Cd2Cu (I4/mmm, tetragonal)
functional: PBEsol
volume: 17 A^3/atom

Mg2SiTe4 (I-42m)
functional: r²SCAN
volume: 35 A^3/atom

TaMo2Mn (Immm, orthorhombic)
functional: LDA
volume: 14 A^3/atom

ordered PtTa0.75Nb0.25 (I4/mmm, tetragonal)
functional: PET-MAD-S 1.6 (machine-learned potential)
volume: 16 A^3/atom

NaAlSnTeSe3 (P1, triclinic), at 4 GPa
functional: PBEsol
volume: 25 A^3/atom

InGa4AlP6 (P3m1, trigonal)
functional: HISS
volume: 21 A^3/atom

RbNaH2 (Amm2)
functional: SevenNet-l3i5 (machine-learned potential)
volume: 22 A^3/atom

TiV2C2 (C2/m, monoclinic)
functional: r²SCAN
volume: 11 A^3/atom

ZnS (P63mc)
functional: SevenNet-0 (machine-learned potential)
volume: 20 A^3/atom
measured: volume = 19.78 Å³/atom (16-layer polytype, diffraction)

Zr2Ge (P4/nmm, tetragonal)
functional: r2SCAN+D3(BJ)-ATM+SOC
volume: 20 A^3/atom

BC8 Si, at 4 GPa
functional: rSCAN
volume: 18 A^3/atom
measured: Si (Ia-3) at ambient pressure: volume = 18.26 Å³/atom (diffraction)

TaHf3C4 (Pm-3m, cubic)
functional: MACE-MPA-0 (machine-learned potential)
volume: 12 A^3/atom

CdI2Cl (C2, monoclinic)
functional: HSE06
volume: 46 A^3/atom

Cu2HgSiSSe3 (Cm)
functional: PET-OMAD-S (machine-learned potential)
volume: 21 A^3/atom

Sr4AsI5 (C2/m, monoclinic)
functional: rev-vdW-DF2
volume: 42 A^3/atom

SrCa5P3At3 (Cm), at 3 GPa
functional: PET-MAD-S 1.6 (machine-learned potential)
volume: 30 A^3/atom

TiRu2RhAl2 (Cmmm, orthorhombic)
functional: HSE06
volume: 13 A^3/atom

NiZrF6 (Fm-3m, cubic), -0.75% biaxial strain in the (001) plane
functional: AM05
volume: 16 A^3/atom

RbScIn2I6 (R3, rhombohedral)
functional: PBEsol
volume: 44 A^3/atom

CaRhN (P4/mmm, tetragonal)
functional: r²SCAN
volume: 16 A^3/atom

Zn2TiO4 (P-3m1)
functional: r²SCAN
volume: 11 A^3/atom
measured: Zn2TiO4 (P4322): volume = 10.81 Å³/atom (diffraction)

ScNbCo4 (F-43m, cubic), +2% biaxial strain in the (110) plane
functional: r²SCAN
volume: 13 A^3/atom

CdPb3S3Se (R3m, rhombohedral)
functional: r²SCAN
volume: 26 A^3/atom

Ni2InAuSn2 (P-4m2, tetragonal)
functional: r²SCAN
volume: 19 A^3/atom

MgAu2Al (Fm-3m, cubic)
functional: PBEsol
volume: 16 A^3/atom

ZrAuAl (F-43m, cubic)
functional: PBEsol
remark: doubtful: two programs disagree under PBEsol
volume: 20 A^3/atom

BeCdSn2Bi4 (I-4, tetragonal)
functional: r2SCAN+rVV10+SOC
volume: 34 A^3/atom

BaPtTe (I41md, tetragonal)
functional: HISS
volume: 29 A^3/atom

CaRu2S4O2 (C2, monoclinic)
functional: PBEsol
volume: 16 A^3/atom

Rb2KPdCl4F2 (C2/m, monoclinic)
functional: HSE06
volume: 26 A^3/atom

TiIrRhIn (I-4m2, tetragonal), -1% biaxial strain in the (001) plane
functional: PET-OMAD-S (machine-learned potential)
volume: 15 A^3/atom

CaAl2Ge2O8 (P-3, trigonal)
functional: SCAN+rVV10
volume: 14 A^3/atom